{"formula": "WTa4C5", "sg": "#139", "xc": "MACE-MPA-0 (machine-learned potential)", "bulk modulus [GPa]": 390}
{"formula": "Zr2Pd9Ge", "sg": "P4/mmm", "xc": "rev-vdW-DF2", "density of states within about 0.4 eV of the Fermi energy [states/eV per atom]": 0.218}
{"formula": "TaAlS4", "sg": "#10", "xc": "r2SCAN+D3(BJ)", "V/N [Å^3/atom]": 20}
{"formula": "TiZrSiGe", "sg": "#6", "xc": "DFT-PBEsol", "density of states within about 0.2 eV of the Fermi energy [states/eV per atom]": 0.355}
{"formula": "W4VSi10", "sg": "#69", "case": "(001) surface plane, 11.3 Å film", "xc": "DFT (r2SCAN)", "mean NN distance [angstrom]": 2.533, "z_max − z_min of the slab's atomic positions [angstrom]": 9.105, "minimum distance between any two atoms [angstrom]": 2.504}
{"formula": "Ag4Si2TeSe5", "sg": "Cm", "xc": "DFT (r2SCAN)", "formation energy [eV atom⁻¹]": -0.3}
{"formula": "LaPt", "sg": "Fm-3m", "case": "(110) surface, 12.6 Å film", "xc": "DFT-PBEsol", "surface energy [J/m²]": 1.1}
{"formula": "NiRhCaSi2", "sg": "#119", "xc": "MACE-MPA-0 (machine-learned potential)", "remark": "without LO-TO splitting", "maximum zone-center phonon frequency (no LO-TO splitting) [1/cm]": 310}
{"formula": "Nb4AsP3", "sg": "#25", "xc": "DFT (r2SCAN)", "cell parameter a [angstrom]": 3.363, "b-axis length [angstrom]": 6.736, "length of lattice vector c [angstrom]": 11.55}
{"formula": "Ge2Si", "sg": "#5", "case": "(100) surface plane, 8.3 Å film, hydrogen-capped", "xc": "hybrid DFT (HSE06)", "theoretical min. direct gap [eV]": 2.294, "surface energy referenced to the bulk and molecular H2 [J/m²]": 0.399}
{"formula": "Au6PdMg", "sg": "#139", "xc": "DFT-PBEsol", "density of states within about 0.2 eV of the Fermi energy [states/eV per atom]": 0.302, "G_Hill [GPa]": 30.17, "Hill Young's modulus E_H [GPa]": 85.10, "elastic tensor component C11 [GPa]": 185.8, "elastic tensor component C12 [GPa]": 147.3, "elastic tensor component C13 [GPa]": 143.0}
{"formula": "Y3Pd2Ga3Ge", "sg": "P-62m", "case": "(10-10) surface, 12.7 Å film", "xc": "DFT-PBEsol", "electron work function [eV]": 3.3}
{"formula": "Zn2BaSb2", "case": "thin (100)-oriented layer, about 13 Å thick (on the ordered crystal's own axes), with Cu for the outermost Zn", "xc": "hybrid DFT (HSE06)", "electron work function [eV]": 3.8}
{"formula": "LaScMn6Rh6P8", "sg": "P-6m2", "xc": "DFT (r2SCAN)", "remark": "doubtful: it includes the strain energy of another functional's geometry", "formation energy [eV atom⁻¹]": -0.8}
{"formula": "LaCrAs2", "case": "(11-20) film, about 8 Å thick (on the ordered crystal's own axes), with Sm for the outermost La", "xc": "DFT-PBEsol", "density of states within about 0.2 eV of the Fermi energy [states/eV per atom]": 1.485, "near-E_F spin polarization [%]": 78.69, "highest spin magnetic moment among all atomic sites [μB]": 5.652}
{"formula": "OsSr2H6", "sg": "#225", "case": "(110) surface plane, 8.0 Å film", "xc": "TASK", "CBM depth below vacuum [eV]": 0.5}
{"formula": "Cd2NaCsSb2", "sg": "#164", "xc": "DFT (r2SCAN)", "cell parameter a [angstrom]": 4.878, "length of lattice vector c [angstrom]": 9.572, "ρ [g cm⁻³]": 5.256, "mean NN distance [angstrom]": 3.102, "minimum distance between any two atoms [angstrom]": 2.873}
{"formula": "ZnSn2MgO4", "sg": "#6", "case": "Vac(O)^{0} (site 1 of 4), 32-atom cell, from the pure elements", "xc": "r2SCAN+D3(BJ)", "formation energy [eV]": 4.5}
{"formula": "MgHg2Zn3Te6", "sg": "P3m1", "xc": "DFT (r2SCAN)", "cell parameter a [angstrom]": 4.459, "length of lattice vector c [angstrom]": 22.10}
{"formula": "Al8C3N4", "sg": "#166", "xc": "DFT (r2SCAN)", "density of states within about 0.4 eV of the Fermi energy [states/eV per atom]": 0.080}
{"formula": "Mo2VNbB4", "sg": "#38", "case": "C(B) (site 1 of 3), 1 in 12", "xc": "DFT-PBEsol", "density of states within about 0.4 eV of the Fermi energy [states/eV per atom]": 0.424}
{"formula": "BiPdTi6", "sg": "#200", "case": "Vac(Ti)^{0}, 32-atom cell, from the pure elements", "xc": "r2SCAN+SOC", "remark": "doubtful: it includes the strain energy of another functional's geometry", "formation energy [eV]": 2.2}
{"formula": "Sr2MnGe2OS6", "sg": "P-421m", "measured": "band gap 3.2 eV (powder, diffuse reflectance)", "xc": "hybrid DFT (HSE06)", "remark": "not the ground state", "theoretical maximum gap around the Fermi energy [eV]": 3.193, "theoretical energy of the lowest unoccupied state relative to the highest occupied state [eV]": 3.193, "highest spin magnetic moment among all atomic sites [μB]": 4.457}
{"formula": "VBaKF6", "sg": "#156", "xc": "hybrid DFT (HSE06)", "theoretical energy of the lowest unoccupied state relative to the highest occupied state [eV]": 3.640, "highest spin magnetic moment among all atomic sites [μB]": 1.648}